DFT results

1. Li4Ni3V3Sb2O16 (C2/m): r2SCAN+U net spin moment 0.0 μB per atom
2. Ge1 S4 Si1 (P2_1/c): r2SCAN+rVV10 net spin moment 0.0 μB per atom
3. B2 Co1 Fe4 Si1 (I4/mcm): r2SCAN net spin moment 1.3 μB per atom; vs measured: B2 Co1 Fe4 Si1 (alloy, tetragonal Cr5B3 type, I4/mcm): saturation moment per atom 0.905 μB (5 K, SQUID magnetometry)
4. La1 Mg6 Sn2 (P-3m1): r2SCAN net spin moment 0.0 μB per atom
5. Y4OSe3 (I4/mmm): r2SCAN net spin moment 0.0 μB per atom
6. Co1 Sc2 (I4/mcm): PBEsol net spin moment 0.0 μB per atom
7. Al6 Gd2 Pd1 Si4 (R-3m): r2SCAN (remark: the magnetic order is undecided) net spin moment 1.1 μB per atom
8. N3 Sr2 V1 (C2/c): r2SCAN+rVV10 net spin moment 0.0 μB per atom
9. N4 Ra3 W1 (Pbca): r2SCAN net spin moment 0.0 μB per atom
10. B2 N4 Sr3 (Pm-3m): r2SCAN net spin moment 0.0 μB per atom
11. Co1 Ge2 Mg1 (Cmcm): r2SCAN net spin moment 0.0 μB per atom
12. Au4 Bi12 Cs1 (Im-3): r2SCAN+rVV10 net spin moment 0.0 μB per atom
13. melilite-type Ca2BeSi2O7: r2SCAN net spin moment 0.0 μB per atom
14. Tb16PdP15 (Im-3m): r2SCAN (remark: 4f moments left out) net spin moment 0.0 μB per atom
15. Cd1 O32 Sr7 Ti12 (Cm): HSE06 net spin moment 0.0 μB per atom
16. NiRh18Zn10B8 (P4/mbm): r2SCAN (remark: the magnetic order is undecided) net spin moment 0.0 μB per atom
17. Er2TeS2 (Immm): r2SCAN+rVV10 (remark: 4f moments left out) net spin moment 0.0 μB per atom
18. antiperovskite Gd3AlC: r2SCAN net spin moment 0.0 μB per atom
19. As2 Ba5 O2 (C2/m): r2SCAN+rVV10 net spin moment 0.0 μB per atom
20. Ga1 Lu1 Mg1 S4 (Imma): r2SCAN net spin moment 0.0 μB per atom
21. As1 Hf8 Se32 Te7 (C2/m): vdW-DF-cx net spin moment 0.0 μB per atom
22. Os2 Sc3 Tl1 (P-3m1): r2SCAN net spin moment 0.0 μB per atom
23. In1 Ti2 Zn1 (P4/mmm): PBEsol net spin moment 0.0 μB per atom
24. Ga8 Ir1 Sc2 (P4/mmm): r2SCAN net spin moment 0.0 μB per atom